Calculated properties

AgFeNa2As2 in P-4m2; HSE06; calculated minimum direct energy gap: 1.03 eV
HoAgPF in P4/nmm; r2SCAN (remark: 4f moments left out); net spin moment: 0.0 μ_B/atom
ScHfF7 in Cmme, temperature: 300; Boltzmann equation in PET-MAD, on a structure that the potential relaxed and DFT didn't; MLIP-BTE ⟨κ_lat⟩ at 300 K: 4.10 W/(m K); BTE-calculated κ_latt in the direction of easiest heat flow at 300 K (ML interatomic potential): 4.48 W/(m K); min. principal κL (300 K, BTE, MLIP): 3.89 W/(m K); κL,max/κL,min at 300 K (MLIP, BTE): 1.15; orientation-averaged phonon thermal conductivity at 300 K excluding phonon-isotope scattering (BTE with MLIP force constants): 4.10 W/(m K); mean frequency-normalised phonon linewidth at 300 K from MLIP-based Boltzmann transport: 4.5 %
LiGaH4 (lithium tetrahydridogallate) in Cmcm; r²SCAN+rVV10; calculated density: 2.06 g/cm³; decomposition energy (negative if stable): 18 meV atom⁻¹; atomization energy per atom: 2.48 eV/atom
ScCsO2 in I-42d; G0W0@r²SCAN; min. Eg^dir (G0W0, r2SCAN start): 5.95 eV; energy of the minimum direct gap above Eg in r²SCAN-based G₀W₀: 0.00 eV
PdLaP in P63/mmc; PBEsol with the coupling to phonons; linear specific heat coefficient: 1.62 mJ/(mol K²)
SnO (stannous oxide) in Pca21; optB86b-vdW; formation energy from the elements: -1.4 eV/atom [lab value: SnO (P4/nmm): formation enthalpy -1.48 eV/atom (single crystal, 298 K)]
Hg4Cu2K in P4/mmm; r²SCAN+rVV10; calculated density: 9.67 g/cm³; decomposition energy (negative if stable): 242 meV atom⁻¹; atomization energy per atom: 1.65 eV/atom; electronic DOS g(EF): 0.32 per eV per atom
In2Se3 (diindium triselenide) in P-3m1; HSE06+D3; volume: 25 Å³ per atom [lab value: In2Se3 (R-3m): volume 27.85 Å³/atom (diffraction)]
CdMgAs in F-43m; PBEsol; formation energy from the elements: -0.1 eV/atom
Rh4CeB4 in P42/nmc; PBEsol, at 300 K with vibrations; vibrationally corrected PBEsol equilibrium volume at 300 K: 11.71 Å³ per atom
Ca2N in R-3m; r²SCAN+rVV10; formation energy from the elements: -0.9 eV/atom
CaCd2Sb2 in P-3m1; r2SCAN; calculated density: 5.84 g/cm³; decomposition energy (negative if stable): -61 meV atom⁻¹; atomization energy per atom: 2.46 eV/atom
Co3DyB2 in P6/mmm; r2SCAN; calculated density: 9.38 g/cm³; decomposition energy (negative if stable): 20 meV atom⁻¹; electronic DOS g(EF): 0.32 per eV per atom
ordered Ba0.25Sr0.5Ca0.25 in Fm-3m; r2SCAN; net spin moment: 0.0 μ_B/atom
HgSi2O4 in Imma; r2SCAN (remark: or more); effective hole mass mh* along the direction of largest mass: 50 m_0
HfRb2I6 in P-3m1; r²SCAN+rVV10; net spin moment: 0.0 μ_B/atom
LiSmCu2P2 in P-3m1; PBEsol, quasi-harmonic to first order; mean linear CTE (300–1000 K, PBEsol): 17.0 ppm/°C; αL (directional mean, 300 K, PBEsol): 16.0 ppm/°C; average Grüneisen parameter at 300 K (PBEsol): 1.95; PBEsol thermal pressure coefficient at 300 K: 4.85 MPa/K
B2 PdBe in Pm-3m; r2SCAN; calculated density: 8.62 g/cm³; atomization energy per atom: 4.53 eV/atom; electronic DOS g(EF): 0.46 per eV per atom [lab value: density 8.54 g/cm³ (X-ray density)]
CsLaW2O8 (cesium lanthanum double tungstate) in I-4; r2SCAN; net spin moment: 0.0 μ_B/atom
RbAgI4O12 in P1; at 0 K, r²SCAN; largest clamped electro-optic coefficient: 18.42 pm/V; largest n³r at constant strain: 165.0 pm/V; clamped (n³r/ε)_max with ε along the field: 18.66 pm/V
Tl3Tm in Pm-3m; r2SCAN; formation energy from the elements: -0.2 eV/atom
Na2Ag2Br3Cl in P4/mmm; HSE06; calculated minimum direct energy gap: 4.06 eV
In2ErPm in Fm-3m; PBEsol, quasi-harmonic to first order; mean linear CTE (300–1000 K, PBEsol): 15.0 ppm/°C; αL (directional mean, 300 K, PBEsol): 14.4 ppm/°C; average Grüneisen parameter at 300 K (PBEsol): 1.70